Calculated properties

formula  symmetry  case  method  remark  result  measured
SiGe  P63mc  -  SCAN  -  cell volume per atom 21.3 Å³/atom  -
GeSe  -  free-standing 2D crystal, both in-plane lattice constants changed by +0.75%  GGA-PBE  -  lowest Γ-point phonon frequency excluding acoustic modes (imaginary reported as negative) 11.23 cm-1  -
Zn₃STe₂  C222  -  GGA-PBEsol  -  hole conductivity effective mass (directional harmonic mean) 0.227 m₀  -
Al3As2Sb  I-4m2  -  PBE+D4  -  transverse acoustic velocity vT in polycrystalline form 3.052 km/s; θD from the mean sound velocity 346.3 K  -
Sr2HfSnO6  Fm-3m  -  GGA-PBE  -  computed band gap 3.81 eV  -
CuSbI₄  P2/m  -  LDA  -  lowest Γ-point phonon frequency excluding acoustic modes (imaginary reported as negative) 28.34 cm-1  -
LaBiAl₂O₆ (lanthanum bismuth aluminum oxide)  R32  +0.75% equibiaxial strain in (0001)  GGA-PBE  -  lattice strain Δd/d0 of the (0001) planes -0.355 %  -
Cd₆S₅Se  P3m1  -  LDA (VWN)  -  computed lowest direct bandgap 0.543 eV  -
Rb2ClBr  P4/mmm  +3% biaxial strain in the (001) plane  GGA-PBE  -  computed lowest direct bandgap 4.074 eV  -
Fe₈Mn₄Ge₃Si  R3̄m  -  GGA-PBE  -  formation energy per atom -0.16 eV/atom  -
PtIrSi₂ (platinum iridium silicide)  Pmn2₁  -  LDA  -  cell volume per atom 14.3 Å³/atom  -
Hf₃ZrO₈ (hafnium zirconium oxide)  Pmmm  -  GGA-PBEsol  -  computed lowest direct bandgap 3.438 eV  -
La₂BiAlO₆ (lanthanum bismuth aluminum oxide)  R3̄  -  WC  -  computed lowest direct bandgap 2.304 eV  -
CoTiO3  R-3  -  PBE0  -  magnetization M 0.60 μB per atom  -
Al₂GaN₂As  P3m1  -  PET-OMat-S (machine-learned potential)  -  formation energy per atom -0.48 eV/atom  -
Mo₂S₃Se  P3m1  -  HSE  -  computed lowest direct bandgap 1.846 eV  -
Hf3Ge3N8  R3  -  PET-OMat-S (machine-learned potential)  -  lowest Γ-point phonon frequency excluding acoustic modes (imaginary reported as negative) 71.03 cm-1  -
SnSiSb2  R3m  -  LDA  -  elastic stiffness c44 -4.76 GPa  -
Rb₃MnNiO₄ (rubidium manganese nickel oxide)  Cmcm  -  PBE+U  -  formation energy per atom -1.54 eV/atom  -
PdAu  R-3m  -  r2SCAN+rVV10  -  DOS within ~0.2 eV of EF 0.579 states/eV per atom; Fermi-surface average of vF 5.518 10⁵ m/s  -
GeZrO₃  P4mm  -  GGA-PBE  -  cell volume per atom 14.5 Å³/atom  -
TaSe2  -  sheet, +1.5% uniaxial strain along a shortest lattice vector, other dimensions held  GGA-PBE  -  lowest Γ-point phonon frequency excluding acoustic modes (imaginary reported as negative) 128.7 cm-1  -
rock-salt RbH  Fm-3m  -  MACE-MPA-0 (machine-learned potential)  -  cell volume per atom 26.9 Å³/atom  volume = 27.50 Å³/atom (diffraction)
Y₂GeO₅  C2/c  -1.2% equibiaxial strain in (100)  GGA-PBE  -  computed band gap 4.28 eV  -
W3MoSi8  P2/m  -  MS2  -  DOS within ~0.4 eV of EF 0.114 states/eV per atom  -
CsGeBrI₂  Cm  -  GGA-PBEsol  without LO-TO splitting  highest Γ-point phonon frequency 160 cm-1  -
TiSiN2O  Cc  -  optB88-vdW  -  computed band gap 2.39 eV  -
Cd2SeTe  R-3m  -  GGA-PBEsol  doubtful: it includes the strain energy of another functional's geometry  formation energy per atom -0.31 eV/atom  -
Cd₄Se₃Te  P3m1  +1.2% equibiaxial strain in (0001)  GGA-PBE  doubtful: the gap is so narrow that the bands may be crossed or inverted  computed lowest direct bandgap 0.112 eV  -
Ga₄Te₂SeS  P3m1  -  MACE-MPA-0+D3(BJ) (machine-learned potential)  -  elastic stiffness c44 10.90 GPa; VRH Poisson's ratio 0.278  -
GeSi₃  R3m  +2% biaxial strain in (0001), no Poisson relaxation  r²SCAN  -  lowest Γ-point phonon frequency excluding acoustic modes (imaginary reported as negative) 102.7 cm-1  -
InN (indium nitride)  -  -2.25% equibiaxial strain in (0001)  PBE0  -  computed lowest direct bandgap 1.410 eV  unstrained InN (P63mc): band gap = 0.7 eV (300 K, direct)